C49 HfGe$_2$, +1.5% (001) biaxial strain by HISS → cell volume per atom 18.0 Å^3/atom; vs experimental value: unstrained HfGe2 (Cmcm): volume 18.03 Å³/atom (diffraction)
tetragonal K4Na4OSSe2 (space group I4mm, No. 107) by PBEsol → average electron effective mass 0.28 m_e
cubic MoRuNiAl (space group F-43m), keeping the TiRuNiAl lattice by HISS (remark: doubtful) → lowest zone-center optical phonon frequency (negative if imaginary) 166.8 cm^-1
hexagonal Au$_3$Zn (space group P6$_3$/mmc) by r²SCAN+rVV10 → formation energy per atom -0.12 eV atom⁻¹
hexagonal Ta$_3$C$_2$S (space group P6$_3$/mmc) by MS1 → formation energy per atom -0.56 eV atom⁻¹
rhombohedral Hg$_3$ZnSe$_4$ (space group R3m), under biaxial strain of +2% in the (11-20) plane, other dimensions fixed by Stillinger-Weber (force field) → lowest zone-center optical phonon frequency (negative if imaginary) 31.69 cm^-1
h-BN (space group P63/mmc), +1.5% uniaxial strain along [1-100] by GFN1-xTB (tight binding) (remark: without LO-TO splitting) → highest optical phonon frequency at Γ 1234 cm^-1; vs experimental value: unstrained BN (hexagonal, AA' stacking, P63/mmc): highest zone-centre phonon 1366 cm⁻¹ (Raman spectroscopy)
MgZr2Ti (space group P4/mmm) by HISS+SOC → D(E) averaged from about 0.2 eV below to about 0.2 eV above E$_F$ 0.529 states/eV per atom, ⟨v$_F$⟩ 3.084 10⁵ m/s
tetragonal Mo$_3$In (space group P4/mmm) by HSE12s → cell volume per atom 16.8 Å^3/atom
monoclinic Mg$_3$HgS$_2$SeTe (space group Cm) by PBEsol+D3(BJ) → mixing energy relative to Hg$_4$S$_2$SeTe and Mg$_4$S$_2$SeTe in the Cm structure 24.73 meV atom⁻¹
RuSe2 (space group Pa-3) by r2SCAN → formation energy per atom -0.52 eV atom⁻¹; vs experimental value: formation enthalpy -161.5 kJ/mol (pyrite type, 298 K)
rhombohedral SiGe$_8$C (space group R3m) by PET-OMAD-S (machine-learned potential) → cell volume per atom 20.2 Å^3/atom
cubic Fe$_7$Pd (space group Im-3m) by HSE06 → lowest zone-center optical phonon frequency (negative if imaginary) 46.62 cm^-1
cubic Ca$_4$Te$_3$O (space group Pm-3m) by SOGGA (remark: doubtful: the cell and its end members may not have kept one structure) → mixing energy relative to CaO and CaTe in the Fm-3m structure 411.0 meV atom⁻¹
cubic Ni$_3$PdC (space group Pm-3m) by r2SCAN → mass per unit volume 9.142 g/cm³, average nearest-neighbor distance 2.040 Å, a 3.768 Å, average Ni-site bond length (2 nearest neighbors) 1.884 Å
orthorhombic CaF$_2$ (space group Pnma) by WC → calculated bandgap 7.77 eV; vs experimental value: CaF2 (fluorite, Fm-3m): band gap 12.0 eV